Calculated properties

moissanite-6H (SiC) by DFT (PBEsol) -> unit-cell edge length a 3.080 Å, unit-cell parameter c 15.12 Å, mass density 3.216 g cm⁻³, nearest-neighbor distance averaged over all atoms 1.886 Å, smallest first-neighbour distance of carbon 1.885 Å, longest C–neighbour distance in the first coordination sphere 1.895 Å [expt.: a = 3.073, c = 15.079 Å (6H), density 3.2 g/cm³ (α (6H))]
tetragonal Co2HfSi2 (space group I4/mmm, tetragonal) by DFT (PBEsol) -> unit-cell edge length a 3.689 Å, unit-cell parameter c 9.524 Å, mass density 9.035 g cm⁻³, nearest-neighbor distance averaged over all atoms 2.342 Å
B11 ZrAg (space group P4/nmm), at 9 GPa by DFT (PBEsol) -> unit-cell edge length a 3.375 Å, unit-cell parameter c 6.380 Å, mass density 9.096 g cm⁻³, nearest-neighbor distance averaged over all atoms 2.818 Å, smallest first-neighbour distance of zirconium 2.845 Å, longest Zr–neighbour distance in the first coordination sphere 3.384 Å [expt.: ZrAg (B11, P4/nmm) at ambient pressure: a = 3.471, c = 6.603 Å]
trigonal SrAlSiH (space group P3m1, trigonal) by DFT (PBEsol) -> unit-cell edge length a 4.204 Å, unit-cell parameter c 4.796 Å, mass density 3.251 g cm⁻³, nearest-neighbor distance averaged over all atoms 2.114 Å [expt.: a = 4.214, c = 4.952 Å (powder)]